compound	space group	case	functional	remark	result	measured
Cu₃AsSe₄	I4̄2m	+1.6% uniaxial strain along [001], other dimensions held	HISS	doubtful	calculated smallest direct gap 0.940 eV	unstrained Cu3AsSe4 (I-42m): band gap = 0.88 eV (298 K)
BeZnTe₂	Pmn2₁	+2.4% uniaxial strain along [001]	DFT-HSE06	-	calculated smallest direct gap 2.770 eV	-
cubic KTaO₃	-	-	WC	-	calculated smallest direct gap 2.747 eV	smallest direct gap = 4.15 eV (295 K, spectroscopic ellipsometry)
BaTeI	Immm	-	DFT-HSE06	-	calculated smallest direct gap 1.950 eV	-
6H-SiC	-	-	DFT-HSE06	-	calculated smallest direct gap 4.127 eV	SiC (3C, F-43m): smallest direct gap = 5.8 eV (X5v-X1c critical point transition, assigned with band calculation, reflectivity)
Ba2ZrSnO6	Fm-3m	-	DD-RSH-CAM	-	calculated smallest direct gap 7.091 eV	BaZr0.5Sn0.5O3 (alloy, Pm-3m): band gap = 4.2 eV (UV-vis diffuse reflectance at room temperature)
HfZr₂C₃	P3m1	+1.6% biaxial strain in the (0001) plane, other dimensions held	DFT-HSE06	-	calculated smallest direct gap 0.924 eV; energy relative to the unstrained cell 9.111 meV/atom; mean in-plane stress, positive in tension 5.468 GPa	-
β′-MoO₃	-	+4.5% shear strain between [010] and [001]	DFT-HSE06	-	calculated smallest direct gap 2.877 eV	MoO3 (orthorhombic alpha-MoO3, Pnma): smallest direct gap = 3.2 eV (nanostructure, diffuse reflectance spectroscopy)